## Ir7Pt [Fm-3m]
PBEsol results
density of states within about 0.4 eV of the Fermi level: 1.071 states/eV per atom

## Ta4W3Ru [Pmmm], neutral W-site vacancy (site 2 of 2), 32-atom cell, from the pure elements
SevenNet-l3i5 (machine-learned potential) results
defect formation energy: 2.17 eV

## G-phase Ti6Co7Al16, neutral Co-on-Ti antisite defect, 29-atom cell
r²SCAN results
density of states within about 0.4 eV of the Fermi level: 0.490 states/eV per atom

## Mg5Rh2Pt [Pbam], Ni atom occupying a Pt lattice site, 1 in 4
r²SCAN+rVV10 results
density of states within about 0.4 eV of the Fermi level: 0.378 states/eV per atom

## RbNa4I5 [C2/m], (100) surface, 13.4 Å film
HSE06 results
surface energy: 0.17 J/m2

## ordered Mg0.4Cd0.2Zn0.4S(100) surface [I-4m2], 7.8 Å film
HSEsol results
electron affinity: 3.42 eV

## SrAl3Si [I4mm], neutral Al-site vacancy (4-fold site), 45-atom cell
r²SCAN results
mean outward shift of the defect site's first shell of neighbours: -0.032 Å
largest shift of a host atom: 0.189 Å

## 2H-ScCuO2
M05 results
theoretical widest gap near the Fermi level: 4.667 eV
theoretical gap between filled and empty levels: 4.667 eV
experiment: ScCuO2 (3-layer polytype, R-3m): optical gap = 3.88 eV (powder, UV-vis absorption spectra)

## Pd14CuBi [Amm2], neutral Pd-site vacancy (site 5 of 7), 32-atom cell
r²SCAN+SOC results
density of states within about 0.4 eV of the Fermi level: 1.258 states/eV per atom

## Nb3TeCl7, 2D slab
HSE12 results
remark: doubtful
electron affinity: 4.24 eV

## PbBi2Po4 [R-3m], 2D slab, 2 layers
r²SCAN+rVV10 results
cleavage energy: 0.40 J/m2

## ScCu3Ga2 [P63/mmc], (10-10) surface, 7.2 Å film
LDA results
density of states within about 0.2 eV of the Fermi level: 0.523 states/eV per atom

## SrPdAgSi2 [I-4m2]
PET-OMat-S (machine-learned potential) results
volume: 19.5 Å³/atom

## PdNi7Ge2Si6 [Pm], neutral Ge-on-Ni antisite defect (next to 2 Ni, 2 Pd and 6 Si), 32-atom cell, from the pure elements
r²SCAN+rVV10 results
defect formation energy: 3.20 eV

## Ni4CuAl5 [P4/mmm]
optB88-vdW results
remark: doubtful: it includes the strain energy of another functional's geometry
energy of formation: -0.54 eV/atom

## BaPdInGa(11-20) surface [R3m], 4.5 Å film
r²SCAN results
ionization energy: 3.35 eV

## BaFe2P2O8 [R-3], Sn substituting for P, 12.5% Sn
r²SCAN results
lattice constant a: 4.891 Å
lattice constant c: 23.77 Å
mean distance from the doped site to its 4 nearest neighbours: 1.940 Å
change in volume per atom: 2.803 %

## Zr5Ge3N [P6_3/mcm], Hf atom occupying a Zr lattice site (8-fold site), 10% Hf
r²SCAN results
density of states within about 0.4 eV of the Fermi level: 0.424 states/eV per atom

## ThNCl [P4/nmm]
HSE12+SOC results
theoretical band gap: 4.06 eV
experiment: band gap = 3.79 eV (UV-vis diffuse reflectance)

## PtPd2Cu9 [P4/mmm], neutral Pt-site vacancy, 48-atom cell
r²SCAN results
density of states within about 0.4 eV of the Fermi level: 0.355 states/eV per atom

## Mg6CuGa2 [P-62m]
r²SCAN results
density of states within about 0.4 eV of the Fermi level: 0.342 states/eV per atom

## InAl5Sb6 [Cm], Te atom occupying a Sb lattice site (site 6 of 6), 1 in 18
HSE06 results
theoretical widest gap near the Fermi level: 1.304 eV
theoretical gap between filled and empty levels: 0.000 eV

## ScAgSe2(100) surface [P2_12_12_1], 7.9 Å film
r²SCAN+D3(BJ) results
electron affinity: 3.96 eV

## Sn5S6Se4 [P-3m1], neutral S vacancy (site 1 of 3), 45-atom cell
r²SCAN+D3(BJ) results
mean outward shift of the defect site's first shell of neighbours: 0.074 Å
largest shift of a host atom: 0.615 Å